DFT results

Crystal; Space group; System; Method; Result; expt.
K2MnCl6 (potassium hexachloromanganate(IV)); Fm-3m; -; DFT-r2SCAN; unit-cell parameter a 9.674 Å; a = 9.645 Å (K2PtCl6 type, X-ray powder diffraction)
3R-LaCuO2; -; arsenic incorporated on the copper sublattice (As_Cu), sublattice concentration 1/8; DFT-r2SCAN; "unit-cell parameter a 3.855 Å; cell length c 17.05 Å; avg. dopant–NN distance (2 neighbors) 2.009 Å; relative change in volume per atom 1.103 %"; -
Fe3PdNi4; Pmma; Co substituting for Fe (site 3 of 3), 1 in 12; DFT-r2SCAN; "unit-cell parameter a 8.267 Å; lattice constant b 5.114 Å; cell length c 4.395 Å; avg. dopant–NN distance (12 neighbors) 2.536 Å; relative change in volume per atom -0.204 %"; -
4Hb-tantalum diselenide; P63/mmc; -; r2SCAN+D3(BJ); "unit-cell parameter a 3.470 Å; cell length c 25.17 Å"; a = 3.455, c = 25.149 Å (diffraction)
La3SeO3; R-3; -; DFT-r2SCAN; "unit-cell parameter a 7.055 Å; cell length c 21.39 Å"; -
Ag2Al2STe3; P1; -; DFT-PBEsol; "unit-cell parameter a 6.081 Å; lattice constant b 6.165 Å; cell length c 7.195 Å; mass per unit volume 5.205 g/cm³; average distance from each atom to its closest neighbor 2.472 Å; average distance d_avg from Ag to the 4 nearest atoms 2.695 Å"; -
B2 IrAl; Pm-3m; lead incorporated on the aluminum sublattice (Pb_Al), 3.12% Pb-doped; DFT-r2SCAN; "unit-cell parameter a 3.007 Å; avg. dopant–NN distance (8 neighbors) 2.687 Å; relative change in volume per atom 1.399 %"; -
Ti4CoPt3Si4; Pm; nickel incorporated on the platinum sublattice (Ni_Pt) (site 2 of 3), sublattice concentration 1/6; DFT-r2SCAN; "unit-cell parameter a 6.266 Å; lattice constant b 3.733 Å; cell length c 7.199 Å; avg. dopant–NN distance (4 neighbors) 2.284 Å; relative change in volume per atom -1.611 %"; -
CsCl-type RhIn; -; chromium incorporated on the rhodium sublattice (Cr_Rh), sublattice concentration 1/16; DFT-r2SCAN; "unit-cell parameter a 3.211 Å; avg. dopant–NN distance (8 neighbors) 2.829 Å; relative change in volume per atom 0.676 %"; -
tetragonal SrCuO2; -; -; DFT-r2SCAN; "unit-cell parameter a 3.915 Å; cell length c 3.453 Å; mass per unit volume 5.745 g/cm³; average distance from each atom to its closest neighbor 2.121 Å; average distance d_avg from Sr to the 8 nearest atoms 2.610 Å"; "a = 3.928, c = 3.433 Å; SrCuO2 (Cmcm): density 5.32 g/cm³ (single crystal, X-ray density)"
Sr4CaO5; I4/m; -; DFT-r2SCAN; "unit-cell parameter a 8.045 Å; cell length c 5.101 Å"; -
BaTiSn2O6; P4mm; -; DFT-PBEsol; "unit-cell parameter a 4.006 Å; cell length c 8.178 Å; mass per unit volume 6.561 g/cm³; average distance from each atom to its closest neighbor 2.103 Å; average distance d_avg from Ba to the 12 nearest atoms 2.842 Å"; -